{"formula": "cubic Zn3Sn", "sg": "Pm-3m", "xc": "LDA", "remark": "without LO-TO splitting", "highest zone-center phonon frequency [cm-1]": 187}
{"formula": "orthorhombic Al3Ru5", "sg": "Cmmm", "xc": "PET-OMat-S (machine-learned potential)", "remark": "not the ground state; without LO-TO splitting", "highest zone-center phonon frequency [cm-1]": 326}
{"formula": "cubic BiGaNb6", "sg": "Pm-3", "xc": "N12", "remark": "without LO-TO splitting", "highest zone-center phonon frequency [cm-1]": 203}
{"formula": "Mg5BeSSe5", "sg": "R3", "xc": "PET-MAD-S 1.6 (machine-learned potential)", "remark": "without LO-TO splitting", "highest zone-center phonon frequency [cm-1]": 444}
{"formula": "trigonal Mo2HfSe2Te4", "sg": "P3m1", "xc": "rVV10", "remark": "without LO-TO splitting", "highest zone-center phonon frequency [cm-1]": 265}
{"formula": "InGaB2N4", "sg": "P3m1", "xc": "LDA", "remark": "without LO-TO splitting", "highest zone-center phonon frequency [cm-1]": 1165}
{"formula": "monoclinic LuInGe2O7", "sg": "C2/m", "xc": "MACE-MPA-0 (machine-learned potential)", "remark": "without LO-TO splitting", "highest zone-center phonon frequency [cm-1]": 886}
{"formula": "rhombohedral CdZnCaSO6", "sg": "R3", "xc": "PBEsol", "remark": "without LO-TO splitting", "highest zone-center phonon frequency [cm-1]": 763}
{"formula": "rock-salt cesium fluoride", "xc": "PBEsol", "remark": "without LO-TO splitting", "highest zone-center phonon frequency [cm-1]": 114, "measured": "CsF (Fm-3m): highest zone-centre phonon 127 cm⁻¹ (film, far-infrared transmission)"}
{"formula": "orthorhombic Cu2MgSiTe4", "sg": "Amm2", "xc": "SevenNet-l3i5 (machine-learned potential)", "remark": "without LO-TO splitting", "highest zone-center phonon frequency [cm-1]": 293}
{"formula": "orthorhombic RuAlTa", "sg": "Pmma", "xc": "PBEsol", "remark": "without LO-TO splitting", "highest zone-center phonon frequency [cm-1]": 339}
{"formula": "C3H6S", "sg": "P21/c", "case": "at 3 GPa", "xc": "rVV10", "remark": "without LO-TO splitting", "highest zone-center phonon frequency [cm-1]": 3067}
{"formula": "monoclinic IrPTe", "sg": "P2_1/c", "xc": "PBEsol", "remark": "without LO-TO splitting", "highest zone-center phonon frequency [cm-1]": 434}
{"formula": "DyCu2Pb", "sg": "Fm-3m", "xc": "r²SCAN", "remark": "without LO-TO splitting", "highest zone-center phonon frequency [cm-1]": 141}
{"formula": "monoclinic HgMg2Se3", "sg": "C2/m", "xc": "PET-MAD-S 1.6 (machine-learned potential)", "remark": "without LO-TO splitting", "highest zone-center phonon frequency [cm-1]": 276}
{"formula": "tetragonal Fe4Mn3", "sg": "I4/mmm", "xc": "MACE-MPA-0 (machine-learned potential)", "remark": "without LO-TO splitting", "highest zone-center phonon frequency [cm-1]": 203}
{"formula": "rhombohedral Ag2LuLaO6", "sg": "R32", "xc": "SevenNet-l3i5 (machine-learned potential)", "remark": "without LO-TO splitting", "highest zone-center phonon frequency [cm-1]": 512}
{"formula": "BeMgO2", "sg": "I-42d", "xc": "PBEsol", "remark": "without LO-TO splitting", "highest zone-center phonon frequency [cm-1]": 712}
{"formula": "monoclinic ordered Zn0.5Hg0.5Se0.75S0.25", "sg": "Pm", "xc": "PBEsol", "remark": "without LO-TO splitting", "highest zone-center phonon frequency [cm-1]": 296}
{"formula": "monoclinic ordered Ga1.5Al0.5NSb", "sg": "Pm", "xc": "PET-OMat-S (machine-learned potential)", "remark": "without LO-TO splitting", "highest zone-center phonon frequency [cm-1]": 678}
{"formula": "Rb2CaBr2I2", "sg": "I4/mmm", "xc": "PET-MAD-S 1.6 (machine-learned potential)", "remark": "without LO-TO splitting", "highest zone-center phonon frequency [cm-1]": 228}
{"formula": "hexagonal PdUGe", "sg": "P-62m", "xc": "SevenNet-0 (machine-learned potential)", "remark": "without LO-TO splitting", "highest zone-center phonon frequency [cm-1]": 177}
{"formula": "orthorhombic PtSnO4", "sg": "Cmmm", "xc": "SevenNet-l3i5 (machine-learned potential)", "remark": "without LO-TO splitting", "highest zone-center phonon frequency [cm-1]": 711}
{"formula": "monoclinic Ni6Pt2Co", "sg": "C2/m", "xc": "SevenNet-0 (machine-learned potential)", "remark": "without LO-TO splitting", "highest zone-center phonon frequency [cm-1]": 259}
{"formula": "tetragonal Al3Rh2Ru", "sg": "P4/mmm", "xc": "MACE-MPA-0 (machine-learned potential)", "remark": "without LO-TO splitting", "highest zone-center phonon frequency [cm-1]": 352}
{"formula": "tetragonal ScNa2H5", "sg": "P4/mmm", "xc": "N12", "remark": "without LO-TO splitting", "highest zone-center phonon frequency [cm-1]": 1936}
{"formula": "orthorhombic PbCdK2", "sg": "Cmcm", "xc": "SG4", "remark": "without LO-TO splitting", "highest zone-center phonon frequency [cm-1]": 161}
{"formula": "tetragonal Pb3ZnPd4Sr2", "sg": "P-4m2", "xc": "SevenNet-0 (machine-learned potential)", "remark": "without LO-TO splitting", "highest zone-center phonon frequency [cm-1]": 145}
{"formula": "rhombohedral Os7W6", "sg": "R-3m", "xc": "r²SCAN", "remark": "without LO-TO splitting", "highest zone-center phonon frequency [cm-1]": 266}
{"formula": "tetragonal Pd4La2GeSb3", "sg": "P-4m2", "xc": "SevenNet-0 (machine-learned potential)", "remark": "without LO-TO splitting", "highest zone-center phonon frequency [cm-1]": 189}
{"formula": "alpha-CdUO4", "case": "ε_biax = +1.5% in the (0001) plane", "xc": "PBEsol", "remark": "without LO-TO splitting", "highest zone-center phonon frequency [cm-1]": 651}
{"formula": "monoclinic Nb2TaHfO8", "sg": "C2/m", "xc": "PET-OMat-S (machine-learned potential)", "remark": "without LO-TO splitting", "highest zone-center phonon frequency [cm-1]": 686}